DFT results

[HSE06 hybrid DFT] CsPdO₆Br (space group P312), +1.5% biaxial strain in the (11-20) plane: unit cell dimension a = 5.028 Å, lattice constant c = 6.939 Å, crystal density = 4.592 g/cm3, mean nearest-neighbour distance = 1.952 Å, smallest first-neighbour distance of palladium = 1.977 Å, first-shell Pd bond distance (max.) = 1.990 Å
[GW (G0W0 from r2SCAN)] Ag₂GeS₃ (space group Cmc2₁), +1.6% biaxial strain in the (100) plane: theoretical min. direct gap = 1.737 eV [measured: unstrained Ag2GeS3 (Cmc21): smallest direct gap = 2.13 eV (powder, UV-vis diffuse reflectance)]
[LC-ωPBE] Hf₂Sn₃S₂Se₈ (space group P3m1): theoretical energy gap = 5.93 eV
[evGW0@PBEsol] Ge₂SiN₄ (space group I4̄2d), +1% uniaxial strain along [001]: theoretical min. direct gap = 4.633 eV, optical transition energy (median) = 10.90 eV
[r2SCAN meta-GGA] Zr2TiWSi4 (space group Pm): electronic density of states near the Fermi level (within about 0.2 eV) = 0.475 states/eV per atom
[DFT (PBEsol)] Sc₂Ti₂MoAl₃ (space group I4̄m2): V/N = 17.0 Å^3/atom
[MVS] Hf₂PdAs₄ (space group P4̄m2): electronic density of states near the Fermi level (within about 0.2 eV) = 0.355 states/eV per atom
[rigid-ion Morse (force field)] SrCu₂O₂ (space group I4₁/amd), +1.5% biaxial strain in the (100) plane: V/N = 14.0 Å^3/atom
[TM] BeHg₂ZnTe₄ (space group R3m) (remark: doubtful: it includes the strain energy of another functional's geometry): formation energy = -0.13 eV/atom
[DFT (PBEsol)] Ba₆Re₂N₆O (space group R3̄), +0.8% biaxial strain in the (0001) plane: V/N = 21.5 Å^3/atom
[HSE06 hybrid DFT] CsNaVF₂Br₄ (space group I4̄m2): mh* (harmonic average over directions) = 1.257 mₑ, largest on-site spin moment = 1.005 μB
[DFT (PBEsol)] ErTi₂Ga₄ (space group I4/mmm), +1.5% biaxial strain in the (001) plane: largest on-site spin moment = 2.500 μB